Calculated properties

Crystal	Symmetry	Case	Method	Cell volume per atom [Å³ per atom]	lab value
PtNi3AuZn3	P-4m2	-1.6% biaxial strain in the (100) plane	PET-OMat-S (machine-learned potential)	13.2	-
orthorhombic perovskite barium lead oxide	-	Imma symmetry before relaxation	vdW-DF	17.5	volume 15.44 Å³/atom (diffraction)